Computed values

- ordered Ge1.5Si1.5N4 (R3), carbon substituting for nitrogen (C_N) (next to 3 Si), substitution level 1/16: DFT (PBE) (remark: doubtful: it includes the strain energy of another functional's geometry) substitution energy 2.44 eV
- 2H-MoS2 (P63/mmc), neutral S vacancy, 24-atom cell: PBE+D3(BJ) calculated widest gap near the Fermi level 0.211 eV, calculated gap between filled and empty levels 0.211 eV
- Ca1 Co1 Ni1 P2 (100) (I-4m2), d_slab = 7.7 Å: DFT (PBEsol) magnetic moment 0.00 μB/atom
- SnGe3O8 (C2): MACE-MPA-0 (machine-learned potential) shear modulus (Hill average) 20.82 GPa, Young's modulus (Hill average) 44.18 GPa
- indium mononitride (10-10), d_slab = 9.2 Å: DFT (r2SCAN) ionization potential 5.26 eV
- HfSTe (P3m1), sheet, 3 layers: DFT-LDA density of states within about 0.2 eV of the Fermi level 0.244 states/eV per atom
- tetragonal yttrium oxide fluoride (P4/nmm): HSE06@PBE calculated band gap 6.67 eV [experiment: YOF (R-3m): band gap 7.2 eV (powder)]
- As1 Au6 P1 S6 (R3): PBE+D3 electron effective mass 0.35 m_e
- Ag1 Cu1 Sn1 (001) (I4/mmm), d_slab = 18.9 Å: DFT (r2SCAN) density of states within about 0.2 eV of the Fermi level 0.301 states/eV per atom
- As1 Ga2 In1 P2 (100) (Imm2), d_slab = 4.0 Å: HSE06@PBE ionization potential 5.81 eV
- Al2 B1 In1 Sb4 (Pmm2): DFT (PBEsol) lattice constant a 4.204 Å, lattice constant b 8.550 Å, lattice constant c 6.054 Å, density 5.088 g/cm³, mean distance to the nearest neighbour 2.499 Å, mean distance from Sb to its nearest neighbour 2.412 Å
- Cs3BiSbBr9 (P3m1): PW91 electron effective mass 0.43 m_e
- Cd3 Mg1 O5 Zn1 (Cm): DFT (PBEsol) calculated band gap 0.21 eV
- Ga4AlSb5 (R3m), (11-20) surface, 4.3 Å film: DFT (PBEsol) ionization potential 4.89 eV
- Cd1 Sb2 Sn1, (11-20) surface slab, thickness ≈ 7 Å, indices referred to the ordered cell, As substituted for the outermost Sb: DFT (PBE) mean distance to the nearest neighbour 2.733 Å, height between the outermost atoms 5.020 Å, distance from a replaced site to the nearest atom of the rest of the film 2.590 Å
- M'-type yttrium orthotantalate: MACE-MPA-0 (machine-learned potential) volume 12.7 Å³/atom [experiment: volume 12.22 Å³/atom (diffraction)]